First-principles data

Task: estimate the GGA-PBEsol result for Cd4SSe2Te (Pmm2, no. 25).
Answer: theoretical density 5.543 g cm⁻³, mean nearest-neighbour (NN) spacing 2.627 Å, a-axis lattice constant 4.343 Å, lattice constant b 4.344 Å, c-axis lattice parameter 12.19 Å and average distance from the Cd site to its 4 nearest neighbors 2.655 Å

Q: What does GGA-PBEsol give for InGa4P3As2 (Cm, no. 8)?
A: The theoretical density is 4.788 g cm⁻³, the mean nearest-neighbour (NN) spacing is 2.393 Å, the a-axis lattice constant is 13.15 Å, the lattice constant b is 3.964 Å, the c-axis lattice parameter is 9.716 Å and the angle between the a and c axes of the conventional cell is 119.4 °.

Task: estimate the GGA-PBE result for Ta2LiRbO6 (R3m, no. 160).
Answer: theoretical density 6.931 g cm⁻³, mean nearest-neighbour (NN) spacing 2.027 Å, a-axis lattice constant 5.672 Å, c-axis lattice parameter 14.20 Å and average distance from the Rb site to its 12 nearest neighbors 2.860 Å

Q: What does GGA-PBEsol give for InAg2YH8 (I-4, no. 82)?
A: The theoretical density is 5.685 g cm⁻³, the mean nearest-neighbour (NN) spacing is 1.878 Å, the a-axis lattice constant is 4.813 Å, the c-axis lattice parameter is 10.78 Å and the average distance from the In site to its 4 nearest neighbors is 1.840 Å.

Task: estimate the GGA-PBE result for Co2AlO4 (Fd-3m).
Answer: theoretical density 4.938 g cm⁻³, mean nearest-neighbour (NN) spacing 1.872 Å, a-axis lattice constant 8.251 Å and average distance from the Co site to its 6 nearest neighbors 2.056 Å

Task: estimate the GGA-PBE result for Ti4CaO8 (R-3m, no. 166).
Answer: theoretical density 3.462 g cm⁻³, mean nearest-neighbour (NN) spacing 2.035 Å, a-axis lattice constant 5.926 Å, c-axis lattice parameter 17.01 Å and average distance from the O site to its 3 nearest neighbors 2.017 Å

Q: What does GGA-PBE give for CaFeCoP2 (I-4m2)?
A: The theoretical density is 5.029 g cm⁻³, the mean nearest-neighbour (NN) spacing is 2.373 Å, the a-axis lattice constant is 3.789 Å, the c-axis lattice parameter is 9.973 Å and the average distance from the P site to its 4 nearest neighbors is 2.216 Å.

Task: estimate the GGA-PBEsol result for brannerite-type V2ZnO6.
Answer: theoretical density 4.477 g cm⁻³, mean nearest-neighbour (NN) spacing 1.743 Å, a-axis lattice constant 9.234 Å, lattice constant b 3.489 Å, c-axis lattice parameter 6.544 Å and angle between the a and c axes of the conventional cell 112.1 °
In the lab, V2ZnO6 (C2/m) shows a = 9.245, b = 3.528, c = 6.573 Å (powder XRD, on the paper's own axes). In the lab, V2ZnO6 (C2) shows a density of 4.38 g/cm³ (single crystal, X-ray density).